{"compound": "MnBa2B2O6", "space_group": "R-3m, No. 166", "method": "OFR2", "remark": "not the ground state", "magnetic moment per atom [Bohr magnetons per atom]": 0.45}
{"compound": "ordered VReSe2.5Te1.5", "space_group": "P3m1, No. 156", "method": "r2SCAN+D3(BJ)", "remark": "doubtful", "magnetic moment per atom [Bohr magnetons per atom]": 0.30}
{"compound": "AlB2-type CrB2", "space_group": "P6/mmm", "method": "WC", "magnetic moment per atom [Bohr magnetons per atom]": 0.34}
{"compound": "CuCoP2O7", "space_group": "C2", "system": "at 8 GPa", "method": "DFT-r2SCAN", "remark": "doubtful: the run may have ended in a false, metastable or unconverged electronic or spin state", "magnetic moment per atom [Bohr magnetons per atom]": 0.31}
{"compound": "ZrMnY2S6", "space_group": "R3, No. 146", "system": "-0.8% biaxial strain in the (10-10) plane", "method": "DFT-PBEsol", "magnetic moment per atom [Bohr magnetons per atom]": 0.50}
{"compound": "GaCo2Ta", "space_group": "P4/mmm, No. 123", "method": "r2SCAN+SOC", "magnetic moment per atom [Bohr magnetons per atom]": 0.51}
{"compound": "CuNi2Rh4Co", "space_group": "P4mm, No. 99", "system": "on the lattice of CoPt4Ni2Cu", "method": "DFT-r2SCAN", "magnetic moment per atom [Bohr magnetons per atom]": 1.01}
{"compound": "FeCo3B4", "space_group": "Pm", "system": "-2.25% uniaxial strain along [010]", "method": "DFT-r2SCAN", "magnetic moment per atom [Bohr magnetons per atom]": 0.13}
{"compound": "VCrPt6", "space_group": "P4/mmm", "system": "-1.5% biaxial strain in the (001) plane", "method": "DFT-HSE06", "remark": "doubtful: the cells may be in different spin or electronic states, so their differences needn't come from the stated change", "magnetic moment per atom [Bohr magnetons per atom]": 0.55}
{"compound": "Ir3Cr", "space_group": "Pm-3m, No. 221", "method": "r2SCAN+SOC", "magnetic moment per atom [Bohr magnetons per atom]": 0.36}
{"compound": "Al6AgCo5", "space_group": "Cmmm, No. 65", "method": "DFT (LDA)", "magnetic moment per atom [Bohr magnetons per atom]": 0.12}
{"compound": "Ta2CrCN2", "space_group": "I4/mmm, No. 139", "method": "optB88-vdW", "magnetic moment per atom [Bohr magnetons per atom]": 0.27}
{"compound": "MnAu2F6", "space_group": "C2/m, No. 12", "method": "MGGAC", "magnetic moment per atom [Bohr magnetons per atom]": 0.33}
{"compound": "CrCu2GeSe4", "space_group": "I-42m, No. 121", "method": "DFT-HSE06", "magnetic moment per atom [Bohr magnetons per atom]": 0.50}
{"compound": "Cr5CuSe8", "space_group": "F-43m, No. 216", "system": "-2.4% biaxial strain in the (001) plane", "method": "DFT-r2SCAN", "magnetic moment per atom [Bohr magnetons per atom]": 1.07}
{"compound": "RhIrMnV", "space_group": "Pmmm, No. 47", "method": "DFT (LDA)", "magnetic moment per atom [Bohr magnetons per atom]": 0.34}
{"compound": "MnO", "space_group": "R-3m, No. 166", "method": "DFT-HSE06", "magnetic moment per atom [Bohr magnetons per atom]": 0.00}
{"compound": "NiCo3Hf2Si4", "space_group": "P-4m2, No. 115", "method": "DFT-r2SCAN", "magnetic moment per atom [Bohr magnetons per atom]": 0.13}
{"compound": "AlCo2Ta", "space_group": "Fm-3m, No. 225", "system": "+1% biaxial strain in the (110) plane", "method": "OFR2", "magnetic moment per atom [Bohr magnetons per atom]": 0.50, "experimental value": "unstrained AlCo2Ta (Fm-3m): saturation moment per atom = 0.375 μB"}
{"compound": "Ti2WMoCo8", "space_group": "P3m1", "system": "at 1.5 GPa", "method": "DFT-r2SCAN", "magnetic moment per atom [Bohr magnetons per atom]": 0.88}
{"compound": "ZnPt2Co", "space_group": "P4mm, No. 99", "method": "BLYP", "magnetic moment per atom [Bohr magnetons per atom]": 0.43}
{"compound": "PtCo3Mn4", "space_group": "P4/mmm, No. 123", "system": "on the lattice of Mn4Co3Ni", "method": "DFT-r2SCAN", "magnetic moment per atom [Bohr magnetons per atom]": 2.13}
{"compound": "Mn6BGe2", "space_group": "P-62m, No. 189", "system": "+1% uniaxial strain along [11-20]", "method": "DFT-PBEsol", "magnetic moment per atom [Bohr magnetons per atom]": 0.79}
{"compound": "In3Co4Y2", "space_group": "P-3m1, No. 164", "method": "DFT-r2SCAN", "magnetic moment per atom [Bohr magnetons per atom]": 0.41}
{"compound": "IrSr3O6", "space_group": "Fm-3m, No. 225", "method": "DFT-PBEsol", "magnetic moment per atom [Bohr magnetons per atom]": 0.21}
{"compound": "Al4SnFe7", "space_group": "P-3m1, No. 164", "method": "DFT-r2SCAN", "magnetic moment per atom [Bohr magnetons per atom]": 1.37}
{"compound": "Ni12Pt3Fe", "space_group": "P4/mmm, No. 123", "system": "at 6 GPa", "method": "DFT-r2SCAN", "magnetic moment per atom [Bohr magnetons per atom]": 0.81}
{"compound": "Ru5MnSi4", "space_group": "P4/mmm, No. 123", "method": "MS-B86bl", "remark": "not the ground state", "magnetic moment per atom [Bohr magnetons per atom]": 0.36}
{"compound": "PdCo", "space_group": "Pnma, No. 62", "method": "OFR2", "magnetic moment per atom [Bohr magnetons per atom]": 1.14, "experimental value": "PdCo (phase not stated): saturation moment per atom = 1.16 μB"}
{"compound": "rutile VO2", "space_group": "P42/mnm", "system": "-2.4% uniaxial strain along [110]", "method": "vdW-DF-cx", "magnetic moment per atom [Bohr magnetons per atom]": 0.33}
{"compound": "VTiZrS6", "space_group": "Cm, No. 8", "system": "on the lattice of ZrTiVSe6", "method": "DFT (LDA)", "magnetic moment per atom [Bohr magnetons per atom]": 0.11}
{"compound": "CuSrCl4", "space_group": "I4/mcm, No. 140", "method": "DFT (LDA)", "magnetic moment per atom [Bohr magnetons per atom]": 0.00}